1. tetragonal ordered ZnSe<sub>0.5</sub>S<sub>0.5</sub> in P-4m2, under +2% of biaxial strain in the (001) plane: DFT-PBEsol lattice constant a 3.966 Å, c-axis lattice parameter 5.368 Å
2. MgSnSb2 in R3m: DFT-PBEsol lattice constant a 4.631 Å, c-axis lattice parameter 22.16 Å
3. trigonal WHfS<sub>2</sub>Se<sub>2</sub> in P3m1, Cr<sub>Hf</sub> defect, 1 in 4: rev-vdW-DF2 lattice constant a 3.354 Å, c-axis lattice parameter 12.60 Å, doped-site bond distance d<sub>avg</sub>, averaged over the 6 nearest neighbours 2.455 Å, lattice volume change on a per-atom basis -3.013 %
4. trigonal HfSnS<sub>3</sub>Se in P3m1, As<sub>Se</sub> defect, 1 in 4: rVV10 lattice constant a 3.714 Å, c-axis lattice parameter 12.05 Å, doped-site bond distance d<sub>avg</sub>, averaged over the 3 nearest neighbours 2.766 Å, lattice volume change on a per-atom basis -0.530 %
5. monoclinic diphosphorus triselenide in P2<sub>1</sub>/c: PBE+D3(BJ) lattice constant a 4.165 Å, b lattice parameter 9.644 Å, c-axis lattice parameter 12.22 Å, ρ 4.288 g/cm³, average nearest-neighbor distance 2.309 Å, β (conventional cell) 109.4 deg
6. tetragonal AlBN<sub>2</sub> in P-4m2, O<sub>N</sub> defect, 1 in 16: DFT-PBEsol lattice constant a 2.820 Å, c-axis lattice parameter 4.106 Å, doped-site bond distance d<sub>avg</sub>, averaged over the 4 nearest neighbours 1.902 Å, lattice volume change on a per-atom basis 1.169 %
7. hexagonal SrAu<sub>5</sub> in P6/mmm: DFT-r2SCAN lattice constant a 5.641 Å, c-axis lattice parameter 4.635 Å [experiment: a = 5.627, c = 4.616 Å (diffraction)]
8. trigonal CdSiCTe in P3m1, Ga<sub>Si</sub> defect, 1 in 9: DFT-PBEsol lattice constant a 3.853 Å, c-axis lattice parameter 6.791 Å, lattice volume change on a per-atom basis 0.168 %
9. rhombohedral K<sub>2</sub>Sn<sub>2</sub>O<sub>3</sub>, Bi<sub>Sn</sub> defect, 1 in 8: DFT-PBE lattice constant a 6.145 Å, c-axis lattice parameter 14.38 Å, doped-site bond distance d<sub>avg</sub>, averaged over the 3 nearest neighbours 2.151 Å, lattice volume change on a per-atom basis -0.638 %
10. tetragonal cadmium ferrite in I4<sub>1</sub>/amd, Cr<sub>Fe</sub> defect, 1 in 8: DFT-PBEsol lattice constant a 6.060 Å, c-axis lattice parameter 8.805 Å, doped-site bond distance d<sub>avg</sub>, averaged over the 6 nearest neighbours 1.967 Å, lattice volume change on a per-atom basis -0.263 %
11. orthorhombic ordered Sn<sub>0.5</sub>Si<sub>0.5</sub>O<sub>2</sub> in Cmmm, N<sub>O</sub> defect (4-fold site), 12.5% N: DFT-r2SCAN lattice constant a 6.277 Å, b lattice parameter 6.482 Å, c-axis lattice parameter 2.968 Å, doped-site bond distance d<sub>avg</sub>, averaged over the 4 nearest neighbours 2.064 Å, lattice volume change on a per-atom basis 1.829 %
12. hexagonal Li<sub>4</sub>Sr in P6<sub>3</sub>/mmc: DFT-PBE lattice constant a 10.57 Å, c-axis lattice parameter 8.511 Å
13. hexagonal boron nitride in P-6m2, C<sub>N</sub> defect (site 1 of 2), 12.5% C: r²SCAN+rVV10 lattice constant a 2.527 Å, c-axis lattice parameter 6.438 Å, doped-site bond distance d<sub>avg</sub>, averaged over the 3 nearest neighbours 1.496 Å, lattice volume change on a per-atom basis 1.855 %
14. tetragonal SrCu<sub>2</sub>Ge<sub>2</sub> in I4/mmm: DFT-PBEsol lattice constant a 4.200 Å, c-axis lattice parameter 10.14 Å [experiment: a = 4.28, c = 10.31 Å]
15. hexagonal FeBC in P6<sub>3</sub>mc: DFT-PBE lattice constant a 2.724 Å, c-axis lattice parameter 7.521 Å, ρ 5.406 g/cm³, average nearest-neighbor distance 1.750 Å, shortest nearest-neighbor distance 1.608 Å
16. triclinic GeSi<sub>3</sub>C in P1, S<sub>C</sub> defect (next to 3 Ge and 1 Si), 1 in 6: DFT-PBEsol lattice constant a 3.716 Å, b lattice parameter 5.024 Å, c-axis lattice parameter 9.498 Å, doped-site bond distance d<sub>avg</sub>, averaged over the 4 nearest neighbours 2.419 Å, lattice volume change on a per-atom basis 3.776 %
17. PtNiGe2 in Pmn21: DFT-r2SCAN lattice constant a 3.619 Å, b lattice parameter 5.512 Å, c-axis lattice parameter 6.010 Å, ρ 11.05 g/cm³, average nearest-neighbor distance 2.424 Å, shortest nearest-neighbor distance 2.410 Å
18. tetragonal Ba<sub>2</sub>TiNbO<sub>6</sub> in P4/mmm, La<sub>Ba</sub> defect, 1 in 6: DFT-PBE lattice constant a 4.074 Å, c-axis lattice parameter 8.136 Å, doped-site bond distance d<sub>avg</sub>, averaged over the 12 nearest neighbours 2.832 Å, lattice volume change on a per-atom basis -0.636 %
19. trigonal ordered Hf<sub>0.5</sub>Zr<sub>0.5</sub>Se<sub>2</sub> in P-3m1, P<sub>Se</sub> defect (site 4 of 4), 1 in 24: PBE+D3(BJ) lattice constant a 3.718 Å, c-axis lattice parameter 23.95 Å, doped-site bond distance d<sub>avg</sub>, averaged over the 3 nearest neighbours 2.557 Å, lattice volume change on a per-atom basis -1.566 %
20. YScAl4N6 in Cm: DFT-r2SCAN lattice constant a 5.697 Å, b lattice parameter 9.967 Å, c-axis lattice parameter 5.063 Å, ρ 3.764 g/cm³, average nearest-neighbor distance 1.933 Å, average distance between Sc and its 4 nearest neighbours 2.143 Å
21. trigonal Au<sub>3</sub>Sb<sub>4</sub>Sn<sub>2</sub> in P-3m1, Ga<sub>Sb</sub> defect (site 2 of 2), 6.25% Ga: DFT-PBEsol lattice constant a 4.779 Å, c-axis lattice parameter 11.47 Å, doped-site bond distance d<sub>avg</sub>, averaged over the 4 nearest neighbours 2.799 Å, lattice volume change on a per-atom basis -1.007 %
22. orthorhombic VNbO<sub>4</sub> in Cmmm: DFT-PBE lattice constant a 6.624 Å, b lattice parameter 6.731 Å, c-axis lattice parameter 3.002 Å, ρ 5.157 g/cm³, average nearest-neighbor distance 2.000 Å, average distance between Nb and its 6 nearest neighbours 2.011 Å
23. rhombohedral MnB<sub>2</sub>VO<sub>6</sub> in R-3, Sb<sub>V</sub> defect, 1 in 4: DFT-PBE lattice constant a 4.718 Å, c-axis lattice parameter 15.07 Å, doped-site bond distance d<sub>avg</sub>, averaged over the 6 nearest neighbours 2.018 Å, lattice volume change on a per-atom basis 4.012 %
24. rhombohedral Co<sub>3</sub>Ni<sub>2</sub>Si<sub>10</sub> in R-3m: DFT-r2SCAN lattice constant a 3.765 Å, c-axis lattice parameter 46.32 Å
25. HfTaN2 in P-6m2: DFT-r2SCAN lattice constant a 3.027 Å, c-axis lattice parameter 5.557 Å, ρ 14.59 g/cm³, average nearest-neighbor distance 2.220 Å, shortest nearest-neighbor distance 2.206 Å
26. Al3P2As in C222, Se substituting for P (site 2 of 3), 25% Se: DFT-PBEsol lattice constant a 5.569 Å, b lattice parameter 16.66 Å, c-axis lattice parameter 5.584 Å, doped-site bond distance d<sub>avg</sub>, averaged over the 4 nearest neighbours 2.532 Å, lattice volume change on a per-atom basis 1.332 %
27. orthorhombic PtNiSi<sub>2</sub> in Pmn2<sub>1</sub>: DFT-PBE lattice constant a 3.523 Å, b lattice parameter 5.403 Å, c-axis lattice parameter 5.836 Å
28. Ge<sub>5</sub>SiAsP<sub>5</sub>, freestanding sheet: DFT-PBE lattice constant a 3.658 Å, b lattice parameter 21.46 Å, thickness between the outermost atoms 5.007 Å
29. cubic manganese diselenide in Pa-3: DFT-PBEsol lattice constant a 5.798 Å
30. PtSSe in P3m1, Bi substituting for Se (site 2 of 5), 20% Bi: PBE+D3(BJ) lattice constant a 3.688 Å, c-axis lattice parameter 24.05 Å, doped-site bond distance d<sub>avg</sub>, averaged over the 3 nearest neighbours 2.758 Å, lattice volume change on a per-atom basis 2.489 %
31. monoclinic ordered Hg<sub>0.25</sub>Zn<sub>0.75</sub>S<sub>0.5</sub>Se<sub>0.5</sub> in Cm: DFT-PBE lattice constant a 13.37 Å, b lattice parameter 4.043 Å, c-axis lattice parameter 7.032 Å, β (conventional cell) 99.67 deg
32. rhombohedral Tl<sub>3</sub>AsS<sub>3</sub> in R3m: DFT-PBEsol lattice constant a 9.442 Å, c-axis lattice parameter 6.955 Å [experiment: a = 9.571, c = 6.989 Å (single crystal, single-crystal diffraction)]